Computed values

* Co2FePt (P4/mmm, tetragonal): optB88-vdW cell volume per atom 12.4 Å³ per atom
* Na2YInO4 (P2/m): r2SCAN+D3(BJ) (remark: doubtful) hole effective mass (harmonic mean over directions) 1.397 m0
* Al2CuW (P4/mmm, tetragonal): OFR2 cell volume per atom 13.8 Å³ per atom
* Ge2TaTi2V (P-4m2, tetragonal), on the lattice of Ti2ZrVGe2: TPSS DOS within ~0.2 eV of EF 0.610 states/eV per atom
* KNaNb2O6 (Pm, monoclinic): DFT-r2SCAN minimum optical phonon frequency ω_min at the Γ point (imaginary modes negative) 43.08 cm^-1, ⟨ε∞⟩ 4.840, long-wavelength refractive index n∞ averaged over polarisation directions 2.200; vs measured: KNaNb2O6 (alloy, Amm2): electronic permittivity = 4.8 (99% dense, 295 K, oscillator fit to infrared reflectivity and THz spectra); Na0.5K0.5NbO3 (alloy, Amm2): refractive index = 2.247 (film, at 670 nm, in the basal plane, 298 K, waveguide refractometry)
* CdCoS2 (P-4m2, tetragonal): rVV10 (remark: not the ground state; without LO-TO splitting) top zone-centre optical mode 285 cm^-1
* CaH6LuNa (P-6, hexagonal): r2SCANh calculated band gap 4.26 eV
* ordered InP0.5As0.5 (C2/m, monoclinic): GFN1-xTB (tight binding) cell volume per atom 27.7 Å³ per atom
* MgAuAs (P63mc): DFT-PBEsol calculated band gap 0.00 eV
* BaO6Sr5 (C2/m, monoclinic): PET-MAD-S 1.6 (machine-learned potential) (remark: without LO-TO splitting) top zone-centre optical mode 427 cm^-1
* AlCOY (P63mc, hexagonal): DFT-r2SCAN hole effective mass (harmonic mean over directions) 0.626 m0
* FeRbSe2 (C2/c, monoclinic), +1.6% biaxial strain in the (010) plane: PBEsol+SOC largest on-site spin moment 3.097 Bohr magnetons, maximum absolute local orbital moment 0.078 Bohr magnetons; vs measured: unstrained FeRbSe2 (C2/c): ordered moment = 2.66 μB (for Fe, moment perpendicular to chain)
* AuNiYZn (R3m, rhombohedral), +0.75% biaxial strain in the (0001) plane: DFT-HSE06 calculated band gap 0.00 eV
* P2STe2 (R-3m, rhombohedral): r2SCAN+D4 calculated band gap 0.48 eV
* Cd4MgS4Te (Imm2, orthorhombic): DFT-r2SCAN cell volume per atom 26.6 Å³ per atom
* In2B4As3Bi3 (P3m1): PET-OMAD-S (machine-learned potential) minimum optical phonon frequency ω_min at the Γ point (imaginary modes negative) 24.21 cm^-1